crystal, space group, case, method, remark, result, expt.
Co3Ni4Cu3, "P3m1, #156", -, AM05, -, density of states within about 0.2 eV of the Fermi level 0.943 states/eV per atom; spin polarisation near the Fermi level -57.33 %; largest spin moment on one atom 1.705 μB, -
FePt9, "P-6m2, #187", -, revPBE, -, net magnetic moment 0.38 μB per atom, -
In2GaAlS6, "P-6m2, #187", at 1.5 GPa, PET-MAD-S 1.6 (machine-learned potential), -, volume 20.6 Å³ per atom, -
PbGeSSe, "Pm, #6", on the lattice of SnGeSSe, DFT-LDA, -, calculated smallest direct gap 0.695 eV, -
BiSbO2Te2, "Cmmm, #65", -, PET-OMat-S (machine-learned potential), -, volume 24.3 Å³ per atom, -
beta-quartz SiO2, -, -, WC, -, calculated band gap 5.98 eV, "SiO2 (P3221): optical gap 8.5 eV (the onset of absorption, not the exciton's peak, at 80 K, by optical absorption, on a single crystal)"
Janus SnSSe, -, -, DFT-LDA, -, mean electron effective mass 0.28 electron masses, -
SnSi2O6, C222, -, PBE0, -, calculated band gap 5.89 eV, -
SiGe, P63/mmc, at 2 GPa, DFT (r2SCAN), -, density 4.819 g/cm³; mean distance to the nearest neighbour 2.591 Å; shortest distance from Si to another atom 2.591 Å, -
ordered Mg0.5Zn0.5O, "R-3m, #166", -, mBJ, -, mean electron effective mass 0.39 electron masses, -
ordered Ta0.5Nb0.5N, "Pmmn, #59", at 5 GPa, PET-MAD-S 1.6 (machine-learned potential), -, volume 10.5 Å³ per atom, -
Au2GePSb, "Amm2, #38", -, SevenNet-0 (machine-learned potential), doubtful: it relaxed to a cell whose proportions differ from the given one's by over 8%, lowest optical phonon at the zone centre (negative if imaginary) -28.28 cm⁻¹, -